1. tetragonal Ag₂MnGeS₄ (I4̄, tetragonal): hybrid DFT (HSE06) calculated VBM–CBM gap 2.3 eV
2. cubic MgPd₆Tl (Fm3̄m, cubic): DFT (r2SCAN) cell volume per atom 16 Å³/atom
3. B33 ZrAl(001): r2SCAN+rVV10 work function 3.9 eV
4. orthorhombic Ba₃NbAs₃O (Pnma, orthorhombic): r2SCAN+rVV10 E_f -1.7 eV atom⁻¹
5. In6S7 (P21/m): hybrid DFT (HSE06) calculated VBM–CBM gap 0.7 eV [experiment: band gap 0.75 eV (intrinsic dark conductivity)]
6. CuMgInTe3 (C2221), temperature: 300: DFT (r2SCAN) max. principal κ_L (300 K, BTE, r2SCAN) 7.17 W/(m K), lattice contribution to the thermal conductivity at room temperature (directional average, single isotope per element, r2SCAN + BTE) 6.50 W/(m K), relative weight of four-phonon processes in the scattering of heat-conducting phonons at room temperature (r2SCAN Boltzmann transport) 16.8 %, mean free path above which phonons carry half of the heat at room temperature (Boltzmann transport, r²SCAN) 158.8 nm, aa component of the lattice thermal conductivity tensor at room temperature (BTE with r2SCAN force constants) 6.72 W/(m K), b-axis lattice thermal conductivity at room temperature from the Boltzmann transport equation with r2SCAN 5.31 W/(m K)
7. CdZn3Te4 (P-43m): r2SCAN's bands fitted to HSE06's (with spin-orbit coupling) input bandgap (HSE06+SOC) 1.74 eV
8. Zn2SiO4 (Pbca): r2SCANh (remark: without LO-TO splitting) highest-frequency Γ mode without LO–TO splitting 995 1/cm
9. orthorhombic ZrGeTe₄ (Cmc2₁, orthorhombic): HSE06+D3 calculated E_g (direct) 0.64 eV, mass per unit volume 6.85 g/cm³, E_compound − E_competing phases -19 meV/atom
10. tetragonal BaNi₈P₄ (I4/m, tetragonal): DFT (r2SCAN) magnetic moment per atom 0.0 μB/atom
11. La4Ge3 (I-43d): hybrid DFT (HSE06) magnetic moment per atom 0.0 μB/atom
12. tetragonal Ti₄MoCo₃ (P4/mmm, tetragonal): r2SCAN+DMFT at 600 K with a fixed double counting (remark: with mostly assumed scattering) κ_el (DMFT, PM phase, T = 600 K) 30.1 W/(m K)
13. orthorhombic BeSiAsP (I2₁2₁2₁, orthorhombic): DFT (r2SCAN) magnetic moment per atom 0.0 μB/atom
14. cubic TaMn₃(221) (Fm3̄m, cubic): DFT (r2SCAN) work function 3.9 eV
15. Mn3FeS6 (R-3): r2SCAN+rVV10 largest atomic magnetic moment 3.81 Bohr magnetons, magnetization 0.47 T, absolute DOS spin polarization at E_F 100 %, energy advantage of parallel spin alignment over the best alternative arrangement -152 meV per magnetic atom
16. orthorhombic Sc₂AlB₂(061) (Cmmm, orthorhombic): DFT (r2SCAN) work function 3.7 eV
17. monoclinic Be₂Si₂Bi₃P (C2, monoclinic): an optimally tuned hybrid (PBE-based) optimally tuned short-range exact-exchange fraction 23.2 %, ⟨r²⟩ − ⟨r⟩² of the Wannier function used for tuning 4.77 Å²
18. rhombohedral CaSnO₃ (R3̄, rhombohedral): DFT (r2SCAN) magnetic moment per atom 0.0 μB/atom
19. barium tetragermanate-type BaSi₄O₉ (P321, trigonal), wavelength: 193, thickness: 2000, diameter: 50, bias: 3, gap: HSE06, bands: semilocal, hole mobility: 1.3: a photodiode's simulation (drift-diffusion from r2SCAN and HSE06, with an input set by hand) (remark: with an input set by hand; for evenly absorbed light, since the calculation absorbs none) photodiode f_3dB 0.18 GHz, J_sat 43.7 A/cm²
20. monoclinic Cd₂ZnSe₃ (Cc, monoclinic): AMSET without the carriers' screening of phonons (r2SCAN's bands fitted to HSE06's, with spin-orbit coupling) relative contribution of polar optical phonons to hole scattering in the pure crystal at 600 K 95 %, AMSET p-type PF_best/PF_worst at 600 K and the optimal doping for the best axis 1.1, AMSET best-axis power factor S²σ at optimal hole doping at 600 K 9.5 μW/(cm K²), p-type conductivity at p = 10¹⁹ cm⁻³ and 600 K (AMSET) 17 S/cm, AMSET carrier mobility at a p-type doping level of 10¹⁹ cm⁻³ and T = 600 K 11 cm²/(V s)
21. Ho5Pt2Te2 (Cmcm), temperature: 300: DFT (r2SCAN) four-phonon contribution to the total scattering rate of heat-carrying phonons at room temperature (r2SCAN) 9.6 %, mean free path above which phonons carry half of the heat at room temperature (Boltzmann transport, r²SCAN) 8.5 nm
22. orthorhombic Sr2Si (Pnma): AMSET without the carriers' screening of phonons (r2SCAN's bands fitted to HSE06's, with spin-orbit coupling) μ_e (AMSET, 900 K) 28 cm²/(V s), maximum n-type power factor at 900 K (AMSET) 9.9 μW/(cm K²), AMSET thermopower at n = 10¹⁹ cm⁻³ and T = 900 K -315 μV/K, peak n-type ZT at 900 K with an assumed lattice thermal conductivity 0.48, AMSET electron mobility along the second-best axis at 900 K 16 cm²/(V s), polar optical phonon scattering rate of electrons in the pure crystal at 900 K 158.8 per ps
23. cubic CuIn₂Se₄ (Fd3̄m, cubic): r2SCAN+rVV10 cell volume per atom 24 Å³/atom
24. orthorhombic Er₆Ga₂Al (Pnma, orthorhombic), wavelength: 633, thickness: 10: r2SCAN+rVV10 plasma energy (minimum over polarisation directions) 1.86 eV, principal plasma energy ratio ħω_p,mid/ħω_p,max 0.80, reflectivity R(λ = 633 nm) 54 %, −ε′/ε″ (633 nm) 0.04, lightness index L* 78, a* -1